Simulation summary

γ′-Fe4N in Pm-3m / BLYP / lattice parameter a 3.845 Å [experiment: a = 3.795 Å (antiperovskite, bulk)]
Ba2TiGe2O8 (barium titanium germanate) in Cmm2 / HSE06+D3 / atomic volume 15.4 A^3/atom [experiment: volume 15.61 Å³/atom (diffraction)]
Ca2CuO3 (dicalcium cuprate) in Immm / LDA (remark: in its own antiferromagnetic order) / total magnetic moment per atom 0.00 μB per atom
CoCO3 (cobalt carbonate) in R-3c / r²SCAN+rVV10, Reuss's bound, as under hydrostatic pressure / bulk elastic modulus 136 GPa [experiment: bulk modulus 125 GPa]
alpha-MoO3 in Pnma / vdW-DF-cx / lattice parameter a 14.394 Å / b 3.695 Å / c-axis length 3.894 Å [experiment: a = 13.867, b = 3.695, c = 3.957 Å (orthorhombic alpha-MoO3, powder, the setting, XRD Rietveld refinement, on the paper's own axes)]
chalcopyrite silver gallium selenide in I-42d / optB88-vdW / shear modulus (isotropic average) 14.5 GPa / aggregate Young's modulus 39.8 GPa / effective isotropic Poisson ratio 0.374 / elastic stiffness constant C11 68.8 GPa / elastic stiffness constant C12 46.6 GPa / elastic stiffness constant C13 45.8 GPa [experiment: C11 80.1 GPa (inelastic neutron scattering), C12 51.6 GPa (inelastic neutron scattering), C13 52.6 GPa (inelastic neutron scattering)]
Al3CeNi2 in P6/mmm / r²SCAN0 / lattice parameter a 5.334 Å / c-axis length 3.992 Å [experiment: a = 5.329, c = 4.052 Å (polycrystal, powder X-ray diffraction)]
Heusler LiPd2Ge in Fm-3m / AM05 / atomic volume 13.4 A^3/atom
Ti3GeC2 in P63/mmc / r²SCANh / atomic volume 12.2 A^3/atom
FeSi-type GeRu / PET-MAD (a learned potential that was trained on r²SCAN), at its own relaxed structure and not DFT's / enthalpy of formation -0.26 eV atom⁻¹
sulvanite Cu3S4V / PBEsol / calculated E_g 1.05 eV [experiment: band gap 1.3 eV (infrared absorption edge)]
CdEuGeSe4 in Ama2 / BEEF-vdW / calculated E_g 0.21 eV [experiment: band gap 2.25 eV]
BaB6 (barium hexaboride) in Pm-3m, on the HSE06 structure / QSGW with the vertex / calculated minimum direct band gap 0.71 eV
CoFe2O4 in Imma / PBE0 / calculated minimum direct band gap 2.95 eV
BaS2Sn in P21/c / r²SCANh / lattice parameter a 6.132 Å / b 12.318 Å / c-axis length 6.305 Å / unit cell parameter beta 96.36 deg [experiment: a = 6.092, b = 12.162, c = 6.246 Å (monoclinic, P21/c setting, powder XRD, on the paper's own axes)]
BiO12P3Pb3 in Cc / r2SCAN / lattice parameter a 10.432 Å / b 14.728 Å / c-axis length 9.020 Å
CdGe2Na2S6 in Cc, on the r2SCAN structure / GLLB-SC / calculated E_g 4.15 eV
KLuW2O8 (potassium lutetium tungstate) in C2/c / PBEsol / atomic volume 12.8 A^3/atom [experiment: volume 12.78 Å³/atom (293 K, diffraction)]
FeTi in Pm-3m / PBE+D3 / enthalpy of formation -0.47 eV atom⁻¹ [experiment: formation enthalpy -45 kJ/mol (298 K, solution calorimetry in liquid Al)]
InP2Se6Tl in P-1, on the r2SCAN+rVV10 structure / PBEsol-1/2 / calculated minimum direct band gap 2.04 eV
TiB (titanium monoboride) in Pnma / r2SCAN / enthalpy of formation -0.89 eV atom⁻¹ [experiment: formation enthalpy -160.25 kJ/mol (298 K)]
β-RuP4 in P-1, on the r2SCAN structure / QSGW with the vertex / calculated E_g 1.71 eV [experiment: band gap 0.64 eV (h, triclinic, powder, 400 to 550 K, thermal gap, twice the resistivity activation energy, resistivity vs temperature)]
Pb2Nb2O3(SeO3)4 in C2/c / B3LYP / lattice parameter a 26.979 Å / b 7.235 Å / c-axis length 7.857 Å / unit cell parameter beta 94.45 deg
D022 tantalum trialuminide / revPBE / enthalpy of formation -0.31 eV atom⁻¹ [experiment: formation enthalpy -26.1 kcal/mol (298 K)]